First-principles data

Mo2W2Ir2PtAg (Pm), 2 + 2 superlattice by r2SCAN → mean atomic volume 15 A^3/atom
Cu2 La1 Mg1 (P63/mmc, #194) by SevenNet-0 (machine-learned potential) → mean atomic volume 21 A^3/atom
Au1 Ca1 Co1 Ge1 Si1 (P-4m2, #115), 2:2 superlattice by r2SCAN → computed energy band gap 0.0 eV
O1 Sr1 (P63/mmc, #194) by HSE06 → bulk elastic modulus 89 GPa [lab value: O1 Sr1 (Fm-3m): bulk modulus 88 GPa (ultrasonic pulse-echo)]
Ag1 Au1 In2 (Pmc21, #26), 1:1 superlattice by PBEsol → heat of formation -0.1 eV atom⁻¹
Cu1 Ge1 Ni1 Sr1 (P63mc, #186) by PET-OMat-S (machine-learned potential) → modulus of rigidity (Hill average) 28.96 GPa, E_VRH 75.03 GPa, elastic stiffness coefficient c11 150.0 GPa, elastic stiffness coefficient c12 63.85 GPa, elastic stiffness coefficient c13 16.00 GPa, elastic stiffness coefficient c33 91.67 GPa
Au1 Ga2 Pd1 Zr2 (P-3m1, #164), 2:2 superlattice by LDA → heat of formation -0.7 eV atom⁻¹
Ba1 K1 Sb1 (P63/mmc, #194) by HSEsol → m_e* 0.29 m0
ordered Zn0.5Hg0.5AsP (R3m, #160), 2:2 superlattice by SCAN+rVV10 → density of electronic states g(E) within roughly 0.4 eV on either side of the Fermi level 0.254 states/eV per atom
La2 N4 V1 W1 (P4/mmm, #123), 1:1 superlattice by r2SCAN+rVV10 → density of electronic states g(E) within roughly 0.4 eV on either side of the Fermi level 0.344 states/eV per atom
Mo1 S8 Ta2 Zr1 (Cm, #8) by LDA → density of electronic states g(E) within roughly 0.4 eV on either side of the Fermi level 0.535 states/eV per atom
As2 Mg2 Sr1 (I4/mmm, #139) by PET-MAD-S 1.6 (machine-learned potential) → heat of formation -1.0 eV atom⁻¹